Computed values

r²SCAN+rVV10 gives NaMoO3 in Pm-3m (remark: the magnetic order is undecided) a net moment of 0.03 μB per atom. DFT (r2SCAN) predicts that the (210) face of orthorhombic NiWB2 in Pnma (spin-restricted) has a surface energy of 2.48 J/m². DFT (r2SCAN) gives K2MgTi5O12 in Amm2 a net moment of 0.00 μB per atom. DFT (r2SCAN) gives orthorhombic AlScB4 in Immm an energy of formation of -0.47 eV per atom. DFT (r2SCAN) gives orthorhombic Sb2O3 in Pnma a mean mass of the heavier carrier of 0.97 mₑ and a ratio of the heavier carrier's mean mass to the lighter one's of 1.01. an independent-particle absorption spectrum (r²SCAN+rVV10, shifted to HSE06's gap) predicts that rhombohedral BeK4P2 in R-3m (remark: by direct transitions alone, 0.73 eV above the indirect gap) has a photon energy at which absorption reaches 1 per μm of 2.62 eV. DFT (r2SCAN) predicts that L12 Al3Zr in Pm-3m has a phonon-limited resistivity at 300 K along the best direction in r2SCAN of 9.94 μΩ cm, a ratio of the highest to the lowest resistivity by direction in r2SCAN of 1, a phonon-limited resistivity at 77 K by Ziman's formula of 1.02 μΩ cm, a rise of the phonon-limited resistivity with temperature at 300 K in r2SCAN of 0.39 % per K, a Drude lifetime of the electrons at 300 K in r2SCAN of 10.6 fs and a plasma energy in r2SCAN of 6.81 eV. r²SCAN+rVV10 predicts that monoclinic Li3PO2S2 in P21/c has a theoretical least direct gap of 4.27 eV. DFT (r2SCAN) predicts that monoclinic In2ZnSeS3 in P21/m has a volume of 24.2 Å³ per atom. r²SCAN+rVV10 gives monoclinic KGe5As5P2 in C2/m a density of 4.46 g/cm³, an energy above competing phases of 12 meV/atom and a cohesive energy of 3.51 eV/atom. a learned potential, Reuss's bound at 300 K, on a structure that the potential relaxed and DFT didn't gives orthorhombic Pd3Ca2Ge4 in Cmcm a Reuss bulk modulus at 300 K by a learned potential of 82.5 GPa. As measured, WMgCa2O6 (P21/c) has a volume of 11.60 Å³/atom (293 K, diffraction). DFT (r2SCAN) predicts that rhombohedral WMgCa2O6 in R-3 has a volume of 11.6 Å³ per atom. DFT (r2SCAN) predicts that cubic AlAc3C in Pm-3m has a net moment of 0.00 μB per atom. DFT (r2SCAN) predicts that tetragonal HfLuN2 in I41/amd has a width of the clear window above the lowest plasmon of 0.37 eV, a width of the hyperbolic range of photon energy of 0.00 eV, a chroma C* of 90, a lightness L* of 87, a redness a* of -4 and a yellowness b* of 90. DFT (r2SCAN) predicts that LiBa2GaO4 in Cmc21 has a density of 5.57 g/cm³, an energy above competing phases of 25 meV/atom and a cohesive energy of 5.01 eV/atom. DFT (r2SCAN) predicts that monoclinic W2NaN2F7 in Cm has an energy of formation of -2.25 eV per atom. DFT (r2SCAN) gives hexagonal GaAuBa in P63/mmc an energy of formation of -0.66 eV per atom. hybrid DFT (HSE06) gives In2Te2S in Imm2 a theoretical band gap of 1.93 eV. DFT (PBEsol) gives CaNH in R3m an energy of formation of -0.84 eV per atom. DFT (r2SCAN) gives orthorhombic Cd4PtPr in Cmcm a density of 9.39 g/cm³, an energy above competing phases of 51 meV/atom and a states at Fermi level of 0.60 per eV per atom. DFT (r2SCAN) gives trigonal MgSrSbH in P3m1 a theoretical band gap of 1.90 eV. hybrid DFT (HSE06) predicts that tetragonal MoLi4O5 in I4 has a theoretical band gap of 4.34 eV. r²SCAN with spin-orbit coupling gives orthorhombic Pb2IBr2Cl in Pmc21 a spin splitting at the valence edge in r2SCAN of 2 meV, a Rashba coefficient of the valence edge in r2SCAN of 0.16 eV Å, a share of the valence edge's spins on one axis in r2SCAN of 100 %, an overall share of the valence edge's spins on one axis in r2SCAN of 100 % and a spin splitting at the conduction edge in r2SCAN of 37 meV. In the lab, GaO2H (Pnma) shows a band gap of 4.9 eV (nanostructure, UV-vis absorption). r²SCAN+D4 predicts that β-GaO2H has a theoretical least direct gap of 4.21 eV.